Computed values

Cd₅HgS₃Te₃ [Cm, monoclinic] by r2SCAN -> volume per atom 30.2 Å³/atom
Cr₃W₂ [C2/m, monoclinic] by r2SCAN -> volume per atom 13.3 Å³/atom
Cu₅Mg₄Zn [P4/mmm, tetragonal] by SevenNet-0 (machine-learned potential) -> volume per atom 15.0 Å³/atom
Ge₂La₂Ni₃PtSi₂ [I2₁2₁2₁, orthorhombic] by r2SCAN+rVV10 -> volume per atom 16.9 Å³/atom
CoGaPtTi [I4̄m2, tetragonal] by PET-OMat-S (machine-learned potential) -> volume per atom 13.9 Å³/atom
BaGa₃Pt [I4mm, tetragonal] by PBEsol -> volume per atom 21.3 Å³/atom
Ag₄Pt [I4/m, tetragonal] by r2SCAN -> volume per atom 16.8 Å³/atom
Mg₂PdSc₂ [I4/mmm, tetragonal] by PBEsol -> volume per atom 20.7 Å³/atom
Ge₂MoW [P6̄m2, hexagonal] by PET-OMAD-S (machine-learned potential) -> volume per atom 15.5 Å³/atom
AgBaF₆ [C2/m, monoclinic] by r2SCAN -> volume per atom 14.8 Å³/atom
Ta2NiRh3 [C2] by PBEsol -> volume per atom 14.4 Å³/atom
Ag₄Zr [C2/m, monoclinic] by HSE06 -> volume per atom 18.4 Å³/atom
AgGaMg₂S₄ [I4̄2m, tetragonal] by SevenNet-l3i5 (machine-learned potential) -> volume per atom 22.6 Å³/atom
ScAgSe2 [P212121] by PBEsol -> volume per atom 21.3 Å³/atom
CoCu₃Sc₄ [P4/mmm, tetragonal] by PBEsol -> volume per atom 16.0 Å³/atom
CCu₂LaOs₂ [P4/mmm, tetragonal] by PBEsol -> volume per atom 15.1 Å³/atom
HI₂Y [R3m, rhombohedral] by rVV10 -> volume per atom 26.9 Å³/atom
MgNbPt2 [P4/mmm] by PET-OMat-S (machine-learned potential) -> volume per atom 16.2 Å³/atom
BrCl₃H₄Yb₄ [I4mm, tetragonal] by PBEsol (remark: doubtful: it relaxed to a cell whose proportions differ from the given one's by over 8%) -> volume per atom 16.1 Å³/atom
Ag₂Se₂SiTe [Imm2, orthorhombic] by r2SCAN -> volume per atom 26.7 Å³/atom
Ag₂Ca₂LaTe₆Y [C2/m, monoclinic] by PBEsol -> volume per atom 29.3 Å³/atom
Cu₆S₄Se₃TeV₂ [Cm, monoclinic] by r2SCAN -> volume per atom 21.0 Å³/atom
AlMn₂Si [I4/mmm, tetragonal] by r2SCAN -> volume per atom 12.4 Å³/atom
AlCuPt [P3̄m1, trigonal] by EAM (force field) -> volume per atom 13.5 Å³/atom
Ge₂Te₃ [P3̄1m, trigonal] by rVV10 -> volume per atom 30.8 Å³/atom
BaO₃Sn₂ [C2/c, monoclinic] by r2SCAN -> volume per atom 20.9 Å³/atom
CaRb₂S₃SeZn₂ [Cm, monoclinic] by r2SCAN+D4 -> volume per atom 25.5 Å³/atom
F₄MgMn [C2/c, monoclinic] by r2SCAN+rVV10 -> volume per atom 11.2 Å³/atom
BiAuF6 [Immm] by PET-MAD-S 1.6 (machine-learned potential) (remark: doubtful: it relaxed to a cell whose proportions differ from the given one's by over 8%) -> volume per atom 21.3 Å³/atom
AgPtCuAl5 [Cmcm] by MACE-MPA-0 (machine-learned potential) -> volume per atom 15.4 Å³/atom
LiNbO₂ [R3m, rhombohedral] by MACE-MPA-0 (machine-learned potential) -> volume per atom 10.2 Å³/atom [experiment: LiNbO2 (P63/mmc): volume 9.66 Å³/atom (diffraction)]
Ga3AlPAs3 [P3m1] by HSE06 -> volume per atom 22.3 Å³/atom